- SnSi7C8 (space group Pm), -1.5% biaxial strain in the (001) plane: DFT (PBE) a-axis length 5.389 angstrom, b lattice parameter 3.105 angstrom, lattice parameter c 10.39 angstrom, D_calc 3.929 g/cm³, average distance from each atom to its closest neighbor 1.889 angstrom, shortest Sn nearest-neighbour distance 2.057 angstrom
- HfVSiGe (space group Pmm2): DFT (PBEsol) a-axis length 2.961 angstrom, b lattice parameter 8.321 angstrom, lattice parameter c 5.108 angstrom, D_calc 8.710 g/cm³, average distance from each atom to its closest neighbor 2.617 angstrom, shortest Hf nearest-neighbour distance 2.821 angstrom
- Hf3Nb2WN6 (space group Cmmm): DFT (PBEsol) a-axis length 4.424 angstrom, b lattice parameter 13.24 angstrom, lattice parameter c 4.430 angstrom, D_calc 12.66 g/cm³, average distance from each atom to its closest neighbor 2.198 angstrom, shortest N nearest-neighbour distance 2.178 angstrom
- BaSn5 (space group P6/mmm): DFT (PBEsol) a-axis length 5.332 angstrom, lattice parameter c 7.057 angstrom, D_calc 6.985 g/cm³, average distance from each atom to its closest neighbor 3.147 angstrom [experimental value: a = 5.37, c = 7.097 Å (hexagonal, single crystal, 300 K, single-crystal X-ray diffraction)]
- monoclinic GaAlO3, -0.8% uniaxial strain along [100]: DFT (PBEsol) a-axis length 12.01 angstrom, b lattice parameter 3.003 angstrom, lattice parameter c 5.728 angstrom, D_calc 4.785 g/cm³, average distance from each atom to its closest neighbor 1.808 angstrom, shortest O nearest-neighbour distance 1.765 angstrom
- Pb2BiNbO6 (space group P4/mmm), at 6 GPa: r2SCAN meta-GGA a-axis length 4.178 angstrom, lattice parameter c 8.337 angstrom, D_calc 9.270 g/cm³, average distance from each atom to its closest neighbor 2.206 angstrom, shortest Pb nearest-neighbour distance 2.939 angstrom, longest center-to-vertex distance in the Pb coordination polyhedron 2.963 angstrom
- Pb3Se2Te (space group C2/m), +2% biaxial strain in the (001) plane: DFT-LDA a-axis length 19.37 angstrom, b lattice parameter 4.440 angstrom, lattice parameter c 8.587 angstrom, D_calc 8.436 g/cm³, average distance from each atom to its closest neighbor 3.054 angstrom, shortest Te nearest-neighbour distance 3.169 angstrom
- ScGaO3 (space group R32): DFT (PBEsol) a-axis length 5.154 angstrom, lattice parameter c 13.93 angstrom, D_calc 5.059 g/cm³, average distance from each atom to its closest neighbor 1.994 angstrom
- Cs4GaNbBr12 (space group R-3m): DFT (PBE) a-axis length 7.924 angstrom, lattice parameter c 39.03 angstrom, D_calc 3.880 g/cm³, average distance from each atom to its closest neighbor 2.808 angstrom, shortest Ga nearest-neighbour distance 2.598 angstrom, longest center-to-vertex distance in the Ga coordination polyhedron 2.598 angstrom
- Co2PdNi3 (space group P3m1): DFT (PBEsol) a-axis length 2.525 angstrom, lattice parameter c 12.20 angstrom, D_calc 9.868 g/cm³, average distance from each atom to its closest neighbor 2.444 angstrom, shortest Pd nearest-neighbour distance 2.525 angstrom, longest center-to-vertex distance in the Pd coordination polyhedron 2.636 angstrom
- 6H-silicon carbide (space group P63mc), started as P63mc: DFT (PBE) a-axis length 3.095 angstrom, lattice parameter c 15.19 angstrom, D_calc 3.172 g/cm³, average distance from each atom to its closest neighbor 1.895 angstrom, shortest Si–X distance (X any atom) 1.894 angstrom [experimental value: a = 3.08, c = 15.07 Å (moissanite, 6 formula units per cell), density = 3.21 g/cm³ (6H, calculated from cell, X-ray)]
- La2PtSi6 (space group Amm2): DFT (PBEsol) a-axis length 4.091 angstrom, b lattice parameter 3.985 angstrom, lattice parameter c 22.06 angstrom, D_calc 5.922 g/cm³, average distance from each atom to its closest neighbor 2.530 angstrom, shortest La nearest-neighbour distance 3.074 angstrom
- Ru3CoAl6 (space group P3m1), +1% uniaxial strain along [1-100]: DFT (PBEsol) a-axis length 4.154 angstrom, lattice parameter c 10.02 angstrom, D_calc 5.856 g/cm³, average distance from each atom to its closest neighbor 2.469 angstrom, shortest Ru nearest-neighbour distance 2.459 angstrom, longest center-to-vertex distance in the Ru coordination polyhedron 2.863 angstrom
- Sb2AsClI2 (space group Pmc21): PBE+D3(BJ) a-axis length 4.043 angstrom, b lattice parameter 10.52 angstrom, lattice parameter c 8.712 angstrom, D_calc 5.447 g/cm³, average distance from each atom to its closest neighbor 2.852 angstrom
- Sc3In2AlN6 (space group P3m1), +1.5% biaxial strain in the (0001) plane: DFT (PBEsol) a-axis length 3.211 angstrom, lattice parameter c 15.37 angstrom, D_calc 5.757 g/cm³, average distance from each atom to its closest neighbor 2.235 angstrom, shortest N nearest-neighbour distance 2.146 angstrom, longest center-to-vertex distance in the N coordination polyhedron 2.336 angstrom
- TiTaSnSe6 (space group P3m1), at 4 GPa: PBE+D3(BJ) a-axis length 3.537 angstrom, lattice parameter c 17.26 angstrom, D_calc 7.295 g/cm³, average distance from each atom to its closest neighbor 2.595 angstrom, mean distance between the selenium site and the 3 closest atoms 2.596 angstrom